Calculated properties

rhombohedral Ba4Pd4LiAg3Zn4 [R3m, #160] | r2SCAN meta-GGA | V/N: 24.8 Å3/atom
RbK4CuO2Se [P4/mmm], Ba substituting for Rb, 1 in 4 | HSE06 hybrid DFT (remark: doubtful) | calculated largest eigenvalue gap in the neighborhood of the Fermi level: 2.030 eV | net spin magnetization integrated over the cell: 1 μ_B
tetragonal Sr2CuCrO3S (100) [P4/nmm, #129], 5.8 Å slab | DFT (PBEsol) | ionization potential: 2.80 eV
orthorhombic CdMg3S3Se [Amm2, #38] | optB88-vdW | effective mass of electrons: 0.20 mₑ
monoclinic BiTaO4 (bismuth tantalate) [Cm, #8] | r2SCAN meta-GGA | calculated Eg^dir: 3.890 eV; vs experiment: BiTaO4 (P-1): band gap = 2.77 eV (powder, UV-visible diffuse reflectance)
trigonal La2PbI2 [P-3m1, #164], substitutional yttrium impurity at the lanthanum site, site fraction 1/14 | MACE-MPA-0+D3(BJ) (machine-learned potential) | substitutional energy: 0.28 eV
tetragonal Rb2PdI6 (rubidium hexaiodopalladate) [I4/m, #87], (101) slab, 6.3 Å slab | HSE06 hybrid DFT | electron affinity: 4.86 eV
tetragonal Sr2PdCu3Sn4 [P-4m2, #115], neutral palladium-on-tin antisite (site 2 of 3), periodic cell with 30 atoms | HSE06 hybrid DFT | density of states within about 0.4 eV of the Fermi energy: 0.355 states/eV per atom
tetragonal Pt3Ag [I4/mmm, #139], substitutional cadmium impurity at the silver site, site fraction 1/8 | DFT (PBEsol) | substitutional energy: -0.81 eV
orthorhombic CdS (cadmium sulfide) [Pmmn, #59], (010) slab, 12.7 Å slab | DFT (PBEsol) | ionization potential: 5.95 eV; vs experiment: CdS (phase not stated): ionisation energy = 7.26 eV (photothreshold)
tetragonal YSc2AlC [P4/mmm, #123] | r²SCAN+SOC | density of states within about 0.4 eV of the Fermi energy: 0.297 states/eV per atom
hexagonal Sc3RhAl3Si2 (10-10) [P-62m, #189], 5.7 Å slab | r2SCAN meta-GGA | mean nearest-neighbor separation: 2.615 Å | z_max − z_min of the slab's atomic positions: 4.516 Å | shortest nearest-neighbor distance: 2.562 Å
Sn4Si4C3Ge5 [P1], Ga substituting for Si (site 1 of 4), 1 in 8 | HSE06 hybrid DFT | density of states within about 0.4 eV of the Fermi energy: 0.067 states/eV per atom
orthorhombic Sn4Te3S [Cmc21, #36] | r²SCAN+rVV10 | hole effective mass mh* harmonically averaged over directions: 0.442 mₑ | ΔH_mix relative to SnS (Pnma) and SnTe (Pnma): 21.25 meV/atom
orthorhombic TiCoAl (010) [Cmcm, #63], 10.4 Å slab | DFT (PBEsol) | calculated Eg: 0.00 eV
tetragonal V2Fe3Al [P4/mmm, #123] | DFT (PBEsol) | V/N: 11.3 Å3/atom
monoclinic Sn2SSe3 [Cm, #8] | HSE06+D3 | mean interlayer distance: 6.291 Å
tetragonal Sc2Ag3 [I4/mmm, #139], substitutional copper impurity at the silver site (next to 9 Ag and 5 Sc), site fraction 1/15 | optB88-vdW (remark: doubtful: it includes the strain energy of another functional's geometry) | substitutional energy: 0.16 eV
delafossite copper aluminum oxide [R-3m, #166], substitutional tungsten impurity at the aluminum site, site fraction 1/13 | HSE06 hybrid DFT | calculated largest eigenvalue gap in the neighborhood of the Fermi level: 2.033 eV | calculated E_gap (HOMO-LUMO): 2.033 eV | net spin magnetization integrated over the cell: 3 μ_B | largest atomic spin magnetic moment: 1.649 μ_B
SnGe12Si3 [P3m1], neutral Ge vacancy (site 5 of 12), 64-atom cell, from the pure elements | N12 (remark: doubtful: it includes the strain energy of another functional's geometry) | E_f: 2.29 eV
Y4ScSb5, thin (100)-oriented layer, parent-cubic {310} orientation, with a thickness of about 14 Å | HSE06 hybrid DFT | work function Φ: 4.16 eV
tetragonal Y2IrIn [P4/mmm, #123], substitutional zinc impurity at the indium site, site fraction 1/8 | r2SCAN meta-GGA | density of states within about 0.4 eV of the Fermi energy: 0.521 states/eV per atom
TiVSi [P4/nmm] | PBEsol+DMFT | calculated Eg: 0.00 eV
calcium-intercalated graphite (CaC6), substitutional lanthanum impurity at the calcium site, site fraction 1/8 | DFT (PBEsol) | density of states within about 0.4 eV of the Fermi energy: 0.208 states/eV per atom